DFT results

## potassium tantalum oxide (KTaO3) (Pm-3m), -2% biaxial strain parallel to (001)
DFT (PBEsol) results
remark: without LO-TO splitting
highest-frequency Γ mode without LO–TO splitting: 604 cm⁻¹
expt.: unstrained KTaO3 (Pm-3m): highest zone-centre phonon = 546 cm⁻¹ (single crystal, 300 K, hyper-Raman scattering)

## ordered Sn0.2Si0.8C (R3m), -1% biaxial strain parallel to (10-10)
GFN1-xTB (tight binding) results
remark: doubtful
average electron effective mass: 0.46 m0

## dilead trioxide (Pb2O3) (P21/c), +3.6% strain along the [100] axis, no transverse cell relaxation
DFT (PBEsol) results
hole effective mass (harmonic mean over directions): 2.713 m0
E(ε) − E(0): 7.630 meV atom⁻¹
uniaxial stress (+ tensile, − compressive): 4.449 GPa

## ordered Ta0.8Nb0.2C (R-3m), under uniaxial strain of -3% in the [0001] direction
AM05 results
cell volume per atom: 11 A^3/atom

## carbon dioxide (CO2) (P6222)
HSEsol results
calculated E_g^dir: 8.717 eV

## ordered Mg0.6Zn0.4O (I4/mmm)
PBEsol+U results
remark: doubtful
hole effective mass (harmonic mean over directions): 0.949 m0

## Co2AgCu2 (R-3m), -1.2% biaxial strain parallel to (0001)
EAM (force field) results
E(ε) − E(0): 2.745 meV atom⁻¹
average in-plane stress (σ_xx + σ_yy)/2 (tensile > 0): -2.924 GPa

## ZrSi3O8 (P3m1)
AM05 results
cell volume per atom: 20 A^3/atom

## antiperovskite Ca3SnO (Pm-3m)
r2SCAN+rVV10 results
Voigt–Reuss–Hill shear modulus: 52.98 GPa
E_VRH: 123.8 GPa
elastic constant C11: 125.1 GPa
elastic constant C12: 30.68 GPa
elastic constant C44: 57.20 GPa

## TiVGeSi3 (C2), under uniaxial strain of -1.6% in the [001] direction
DFT (PBE) results
cell volume per atom: 14 A^3/atom

## Cs2AgInI6 (P4/mmm)
DFT (PBEsol) results
ρ: 5.146 g/cc
average nearest-neighbour interatomic distance: 3.133 Å
a-axis lattice constant: 5.853 Å
unit-cell parameter c: 11.77 Å
avg. NN distance at the Ag site (6 neighbors): 2.946 Å

## magnesium hafnate (MgHfO3) (P4mm), lattice fixed to that of MgTiO3
mBJ results
remark: doubtful
hole effective mass (harmonic mean over directions): 1.701 m0